DFT results

Q: What does SCAN+rVV10 give for cubic BAs in No. 216 (+2% uniaxial strain parallel to [001])?
A: The atomic volume is 13.8 Å3/atom.
As measured, unstrained BAs (F-43m) has a volume of 13.63 Å³/atom (diffraction).

Task: estimate the DFT-r2SCAN result for ordered NaIn0.5Ga0.5Se2 in No. 82.
Answer: length of lattice vector a 6.695 Å, unit-cell parameter c 10.14 Å, mass density 3.994 g cm⁻³ and average nearest-neighbor distance ⟨d_NN⟩ 2.554 Å

Task: estimate the MACE-MPA-0 (machine-learned potential) result for HfZrSb in C2/c.
Answer: formation enthalpy -0.53 eV atom⁻¹

Q: What does DFT-r2SCAN give for ordered Sc0.5Ga0.5N in No. 10 (+2.4% biaxial strain parallel to (100))?
A: The atomic volume is 10.8 Å3/atom.

Q: What does DFT-HSE06 give for Ge3P4 in No. 227?
A: The formation enthalpy is 0.29 eV atom⁻¹.

Task: estimate the M06-SX result for wurtzite GaP in P63mc (+1.5% biaxial strain in the (10-10) plane).
Answer: calculated min. direct gap 2.278 eV
Experimentally, GaP (P63mc) has a band gap of 2.19 eV (nanostructure, film, 10 K, photoluminescence excitation).

Task: estimate the PET-OMat-S (machine-learned potential) result for Zn3Cd2HgTe6 in No. 156.
Answer: elastic stiffness coefficient c44 14.38 GPa, Poisson's ratio from the Hill-averaged bulk and shear moduli 0.308, v_L (polycrystal) 3.162 km s⁻¹, polycrystalline transverse sound velocity 1.665 km s⁻¹ and Debye temperature derived from elastic moduli 172.8 K

Q: What does r2SCANh give for TaTlBa2O6 in No. 225 (+0.8% uniaxial strain parallel to [001])?
A: The calculated E_gap is 3.76 eV.